First-principles data

GaSBr in C2/m, monoclinic by DD-PBE0 -> calculated E_g^dir 4.294 eV
BiRb2OF5 in I4mm, tetragonal by TASK -> calculated E_g^dir 3.103 eV
Al7GaN8 in Cmmm, orthorhombic, ε_biax = +2% in the (001) plane, all other strains zero by HSE06 -> calculated E_g^dir 4.774 eV
orthorhombic germanium monosulfide, uniaxial ε_[001] = +1.6%, ε_⊥ = 0 by HSE06 -> calculated E_g^dir 1.877 eV; vs experiment: unstrained GeS (Pnma): smallest direct gap = 1.6 eV (single crystal, room-temperature absorption)
LiSr2AuO4 in P4/mmm by B3PW91 -> calculated E_g^dir 3.234 eV
CsHgInBr6 in P312 by HSE06 -> calculated E_g^dir 3.401 eV
Pb2SeTe in P4/nmm, tetragonal, (001)-plane biaxial strain: +2.4% by HISS -> calculated E_g^dir 1.029 eV, mean in-plane normal stress in the tension-positive convention 2.679 GPa; vs experiment: unstrained PbSe0.5Te0.5 (alloy, Fm-3m): band gap = 0.3 eV (300 K, optical gap)
Sr4As2O in I4mm by PBEsol -> calculated E_g^dir 1.141 eV
Al6GaAs7 in I-4m2, tetragonal by HSEsol -> calculated E_g^dir 2.020 eV
GaCdSbSe in R3m, rhombohedral by HSE06 -> calculated E_g^dir 0.869 eV, hole effective mass m_h* harmonically averaged over directions 0.120 m0
Ta2O5 in Cmmm, +2.4% biaxial strain in the (100) plane by DD-RSH-CAM+SOC -> calculated E_g^dir 5.131 eV; vs experiment: unstrained Ta2O5 (Amm2): band gap = 4.0 eV (powder, diffuse reflectance)
Ga8P5Sb3 in Pm, monoclinic by r2SCAN+SOC -> calculated E_g^dir 0.173 eV
HfBaAs2O8 in C2/m, monoclinic, keeping the BaTiAs2O8 lattice by HSE06 -> calculated E_g^dir 6.184 eV
MgAl2Se4 in I-42m, +3% biaxial strain in the (001) plane by GW (G0W0@r2SCAN) -> calculated E_g^dir 3.636 eV
ZnMgCd4Se5Te in Cm, monoclinic, (001)-plane biaxial strain: -2% by N12 -> calculated E_g^dir 0.730 eV
In5P4Sb in I-4m2 by LC-ωPBE -> calculated E_g^dir 5.470 eV
post-perovskite magnesium metagermanate by TPSS -> calculated E_g^dir 2.624 eV; vs experiment: MgGeO3 (Pbca): optical gap = 5.68 eV (polycrystal, 295 K, diffuse reflectance)
SrO in P42/mnm, on the lattice of BaO by r2SCAN+SOC -> calculated E_g^dir 2.420 eV; vs experiment: unstrained SrO (NaCl type, Fm-3m): smallest direct gap = 5.79 eV (single crystal, 2 K, direct gap at X point)
SeTe2 in P1, triclinic, (001)-plane biaxial strain: +1% by HSE06+D3 -> calculated E_g^dir 1.310 eV, total energy per atom referenced to zero strain 0.811 meV/atom, mean in-plane normal stress in the tension-positive convention 0.423 GPa
ZnLuAsO in P4/nmm, tetragonal by DD-PBE0 -> calculated E_g^dir 1.676 eV
CsC2O2 in C2/m by HSE06 -> calculated E_g^dir 4.324 eV
Ba2MgS2Br2 in I4/mmm by TPSSh -> calculated E_g^dir 3.616 eV
Li4Cl3Br in Pm-3m, cubic, ε_biax = +2.4% in the (001) plane, all other strains zero by HSE06 -> calculated E_g^dir 7.013 eV, total energy per atom referenced to zero strain 4.241 meV/atom, mean in-plane normal stress in the tension-positive convention 1.487 GPa
ZnCd3S4 in P-43m, cubic, at 3 GPa by HSE06 -> calculated E_g^dir 2.289 eV
tetragonal YNbO4 in I41/a, +2.4% biaxial strain in the (001) plane, other dimensions held by HSE06 -> calculated E_g^dir 5.518 eV; vs experiment: unstrained YNbO4 (monoclinic fergusonite, C2/c): band gap = 4.55 eV (powder, UV-vis diffuse reflectance)
Mg3N2 (magnesium nitride) in P63/mmc, hexagonal by r2SCAN50 -> calculated E_g^dir 5.303 eV; vs experiment: Mg3N2 (anti-bixbyite, Ia-3): band gap = 2.8 eV
Sr6Se3TeS2 in C2/m, on the lattice of Ba6Se3TeS2 by r2SCAN0 -> calculated E_g^dir 4.141 eV
Ge2Si in I-4m2 by SCAN -> calculated E_g^dir 0.719 eV
KCa2InCl6 in R3 by DD-r2SCANH -> calculated E_g^dir 6.150 eV
Rb2TeO3 in P321 by optB86b-vdW -> calculated E_g^dir 3.632 eV
CdSn2Se2Te in P3m1, +3% biaxial strain in the (0001) plane by HISS+SOC -> calculated E_g^dir 0.524 eV, total energy per atom referenced to zero strain 12.80 meV/atom, mean in-plane normal stress in the tension-positive convention 2.360 GPa
YN (yttrium nitride) in P63/mmc, hexagonal by HSE06 -> calculated E_g^dir 1.976 eV; vs experiment: YN (Fm-3m): smallest direct gap = 1.45 eV (powder, optical absorption edge)